crystal & symmetry & case & measured & functional & result \\
\hline
Si7 Sn5 & P3m1 & - & - & HSE & theoretical band gap 0.4 eV \\
C2 Na2 Pd1 & P$\bar{3}$m1 & - & a = 4.464 Å (powder diffraction) & LDA & density 3.456 g/cm³; mean distance to the nearest neighbour 1.920 Å; lattice constant a 4.349 Å; lattice constant c 5.175 Å; mean distance from the Na site to its 12 nearest neighbours 2.981 Å \\
Pt1 Sn1 Te4 & P2/m & - & - & r²SCAN & density of states within about 0.2 eV of the Fermi level 0.340 states/eV per atom \\
Ga5NP3As & Imm2 & - & - & PET-OMat-S (machine-learned potential) & lowest optical phonon at the zone centre (negative if imaginary) 65.45 cm⁻¹ \\
O3 Pb1 Sr1 & I4/mcm & - & O3 Pb1 Sr1 (Pnma): formation enthalpy -949.4 kJ/mol (powder, 298.15 K, isoperibol solution calorimetry in 6M HCl) & GGA-PBEsol & formation energy -1.8 eV per atom \\
C2 Nb1 Ta1 & P4/mmm & - & - & revTPSS & formation energy -0.7 eV per atom \\
Hg1 Se2 Te2 Zn3 & Pm & - & - & MACE-MPA-0 (machine-learned potential) & volume 28 Å³ per atom \\
Bi2 Mn1 Te4 & - & 2D form & - & TPSS & ionization potential 4.9 eV \\
pyrochlore Hg$_2$Nb$_2$O$_7$ & - & - & - & GGA-PBE & lowest optical phonon at the zone centre (negative if imaginary) -76.78 cm⁻¹ \\
Mg3 Mn4 O7 & Immm & (100) plane strained biaxially by -3.6% & - & GGA-PBEsol & longest distance from Mg to its first shell of neighbours 2.169 Å; strain normal to the (100) plane 2.674 % \\
NaAlTe2 & I4/mcm & +3% uniaxial strain along [100] & - & SCAN & energy relative to the unstrained cell -0.202 meV/atom; uniaxial stress, positive in tension -0.028 GPa \\
D019 Fe$_3$Sn & P6$_3$/mmc & - & net moment 1.7 μB/atom (at 2 K, by SQUID magnetometry, on a single crystal) & GGA-PBE & net magnetic moment 1.7 μB per atom \\